At the HSE06 level, Ga3PAs2 (I-4m2, No. 119) shows a theoretical E_gap of 1.81 eV. At the PBE0 level, CuSiBiS (R3m, No. 160) shows a theoretical E_gap of 1.43 eV. At the HSE06 level, MnPtCu2 (P4/mmm) (at 10 GPa) shows a theoretical E_gap of 0.00 eV. At the MVS level, TiMo3S2Te6 (P3m1) (at 4.5 GPa) shows a theoretical E_gap of 0.00 eV. At the r²SCAN level, RbAg2TlSe2 (P-3m1, No. 164) (P-3m1 order with 25% unlike pairs) shows a theoretical E_gap of 0.42 eV. At the SCAN+rVV10 level, Ni2Si (Pnma, No. 62) (+2% uniaxial strain along [010], other dimensions held) shows a theoretical E_gap of 0.00 eV. Experiment gives unstrained Ni2Si (Pnma) a band gap of 0 eV (metallic, no gap). According to N12-SX, Na2YBiTe4 (P2/m) has a theoretical E_gap of 1.97 eV. At the HSE06 level, HfAu4 (I4/mmm, No. 139) (on the lattice of NbAu4) shows a theoretical E_gap of 0.00 eV. At the r2SCAN+D3(BJ) level, PbZn2O3 (Immm, No. 71) (at 2.5 GPa) shows a theoretical E_gap of 2.09 eV. At the r2SCAN+rVV10 level, RuTeCl (P-1, No. 2) (P-1 order with 54% unlike pairs) (remark: doubtful: the cells may differ in a second way, such as a distortion that only some of them made, so their differences needn't come from the stated change) shows a theoretical E_gap of 0.32 eV. At the PBE0 level, Sr6Ca6SnSi5 (P-6) (+1.5% biaxial strain in the (0001) plane) shows a theoretical E_gap of 0.97 eV. At the HSE12 level, TiPtSe2Te2 (P-3m1, No. 164) shows a theoretical E_gap of 0.00 eV. According to HSE06+D3, RuN3O3Br (P6_3mc, No. 186) (on the lattice of FeN3O3Br) has a theoretical E_gap of 2.10 eV. At the LDA level, TiSnZrS6 (P-31c, No. 163) shows a theoretical E_gap of 0.15 eV. According to HSE06, AgSnSb (P3m1, No. 156) (+1% biaxial strain in the (0001) plane, other dimensions held) has a theoretical E_gap of 0.00 eV. According to PBEsol, Sc2PtCu2 (I4/mmm, No. 139) (-0.8% uniaxial strain along [110]) has a theoretical E_gap of 0.00 eV. According to B3LYP, AcLaTl2Te3Se (Pm, No. 6) has a theoretical E_gap of 2.36 eV. According to GFN1-xTB (tight binding), Ge4Si3C (R3m) (+1.5% biaxial strain in the (11-20) plane) has a theoretical E_gap of 0.00 eV. At the mBJ level, ilmenite-type MgGeO3 (R-3) (-1.5% uniaxial strain along [1-100], other dimensions held) shows a theoretical E_gap of 6.32 eV. Experiment gives unstrained MgGeO3 (Pbca) an optical gap of 5.68 eV (polycrystal, 295 K, diffuse reflectance). According to LAK, B-Ta2O5 has a theoretical E_gap of 3.84 eV. When Ta2O5 (phase not stated) is measured, the band gap is 4.0 eV (approximate). According to PBEsol, Be2Zn3S5 (R3m, No. 160) has a theoretical E_gap of 2.64 eV. According to HSE06, CsInMo2O8 (P-3m1, No. 164) (+1.2% uniaxial strain along [11-20]) has a theoretical E_gap of 5.82 eV. According to HSE06, alpha-PbO2-type GeO2 (-2% biaxial strain in the (010) plane) has a theoretical E_gap of 4.39 eV. In the lab, unstrained GeO2 (rutile, P42/mnm) shows a band gap of 4.6 eV (single crystal, spectroscopic ellipsometry). According to HSE06, YUO4 (P4/mmm, No. 123) (+2.4% biaxial strain in the (001) plane, other dimensions held) (remark: doubtful) has a theoretical E_gap of 0.00 eV. At the WC level, Ba2MgS2Br2 (I4/mmm, No. 139) (+3.6% biaxial strain in the (001) plane, other dimensions held) shows a theoretical E_gap of 2.57 eV. According to HSE06+D3(BJ), C8H5ClP4 (P-1, No. 2) has a theoretical E_gap of 2.06 eV. According to OFR2, C8H16N2O8S2 (P-1, No. 2) (-0.5% uniaxial strain along [001]) has a theoretical E_gap of 3.45 eV. At the HSEsol level, RuAu7 (Fm-3m, No. 225) shows a theoretical E_gap of 0.00 eV. According to PBEsol+DMFT, Sr2MnBr6 (R-3, No. 148) has a theoretical E_gap of 4.48 eV. According to HSE06, CuMoSe4 (P1, No. 1) (P1 order with 50% unlike pairs) has a theoretical E_gap of 0.00 eV. At the SG4 level, LaAg2O4 (I41/a) (+1.5% biaxial strain in the (001) plane, other dimensions held) shows a theoretical E_gap of 0.00 eV. At the M06 level, Ag3HfH7 (Fmm2, No. 42) shows a theoretical E_gap of 1.91 eV.